RbNa₂Sc₃Te₆ (Cm, no. 8)
functional: HSE12
mean atomic volume: 31 Å³ per atom

Y₃FeZn₂ (P4/mmm, no. 123)
functional: GGA-PBEsol
bulk modulus K: 65 GPa

MgS₂ (Pa3̄, no. 205)
functional: HSE
computed minimum vertical band gap: 3.785 eV

In₂AlGa₃As₄Sb₂ (Cm, no. 8)
functional: MACE-MPA-0 (machine-learned potential)
Voigt–Reuss–Hill shear modulus: 22.83 GPa
Hill-averaged Young's modulus: 59.31 GPa
frequency of the highest optical mode at Γ in the computed cell: 328.6 cm-1
mixing energy relative to InGa₂As₂Sb and InAl₂As₂Sb in the Cm structure: 4.960 meV/atom
Voigt-Reuss-Hill Poisson ratio ν_VRH: 0.299
Vickers hardness predicted by an empirical model: 3.448 GPa

ordered Sr₀.₅Ca₀.₅Cl₂ (Cmmm, no. 65)
functional: DFT-LDA
hole effective mass (harmonic mean over directions): 2.153 m_0

Zr₂IClBr₄ (Pm, no. 6)
functional: HSE06+D3(BJ)
computed VBM–CBM gap: 0.6 eV

LiTlZrF6 (P312)
functional: DFT-LDA
hole effective mass (harmonic mean over directions): 1.290 m_0

ordered BaS₀.₅Se₀.₅ (P4/mmm, no. 123), with the lattice vectors of Sr₂SSe
functional: HSE
computed minimum vertical band gap: 2.554 eV

yttrium oxide (R3̄c, no. 167)
functional: GGA-PBEsol
mean atomic volume: 14 Å³ per atom
experiment: Y2O3 (Ia-3): volume = 14.87 Å³/atom (diffraction)

SrOs₂O₆ (P3̄1m, no. 162)
functional: SevenNet-l3i5 (machine-learned potential)
Voigt–Reuss–Hill shear modulus: 29.04 GPa
Hill-averaged Young's modulus: 77.94 GPa
c11: 175.2 GPa
c12: 109.7 GPa
c13: 46.77 GPa
c33: 79.62 GPa

Ba₂MgCdZn₂Se₆ (C2/m, no. 12)
functional: GGA-PBEsol
lowest q = 0 optical phonon frequency ν_opt (minus sign if imaginary): 37.74 cm-1
average ε∞: 7.097
directionally averaged long-wavelength refractive index: 2.664

Cu₂Ge₄Sb₅As (Cm, no. 8)
functional: r²SCAN
remark: without LO-TO splitting
top zone-centre optical mode: 248 cm-1

Sr₂CN₂F₂ (P3̄m1, no. 164), uniaxial strain ∥ [11̄00]: +1%
functional: r²SCAN
elastic strain energy: 0.377 meV/atom
σ_uniaxial (tensile > 0): 0.717 GPa

Ba2InTaO6 (Fm-3m)
functional: r2SCAN-L
mean atomic volume: 14 Å³ per atom

MgLiCuSnS₄ (I4̄, no. 82), +3% (001) biaxial strain
functional: GGA-PBEsol
remark: without LO-TO splitting
top zone-centre optical mode: 375 cm-1

Sc₂PdCu₂ (I4/mmm, no. 139)
functional: SevenNet-l3i5 (machine-learned potential)
remark: without LO-TO splitting
top zone-centre optical mode: 249 cm-1

MgV2O6 (C2/m), at 4 GPa
functional: PET-MAD-S 1.6 (machine-learned potential)
κl,avg (300 K): 5.670 W/m·K
lattice thermal conductivity (κxx + κyy + κzz)/3 at 300 K with one isotope per element: 5.685 W/m·K

NaLa₂TaSO₅ (Pc, no. 7)
functional: HSE
computed VBM–CBM gap: 4.8 eV

Li₁₀N₃Br (P6̄m2, no. 187)
functional: r²SCAN
computed minimum vertical band gap: 2.188 eV

Ag₄O₃ (I4₁/amd, no. 141)
functional: DFT-LDA
mean density of states in a window of roughly ±0.4 eV centred on EF: 0.428 states/eV per atom

MnGa4 (Im-3m), at 8 GPa
functional: LDA+SOC
mean density of states in a window of roughly ±0.4 eV centred on EF: 0.508 states/eV per atom
largest atomic spin magnetic moment: 0.684 μB
maximum magnitude of the site-projected orbital moment: 0.003 μB
experiment: MnGa4 (Im-3m): ordered moment = 0.8 μB (for Mn, at 1.5 K, by neutron powder diffraction, on a polycrystal)

Cu2Ag (P4/nmm)
functional: r²SCAN
c-axis resistivity–mean free path product: 7.925 10⁻¹⁶ Ω m²

Hf2C (R-3m)
functional: r²SCAN
calculated density: 12.50 g/cc
mean distance to the closest neighbouring atom: 2.266 Å
lattice constant a: 3.286 Å
length of lattice vector c: 15.72 Å
avg. NN distance at the Hf site (3 neighbors): 2.266 Å

KCu₂BiCl₆ (R3̄, no. 148)
functional: GGA-PBEsol
remark: doubtful
hole effective mass (harmonic mean over directions): 2.480 m_0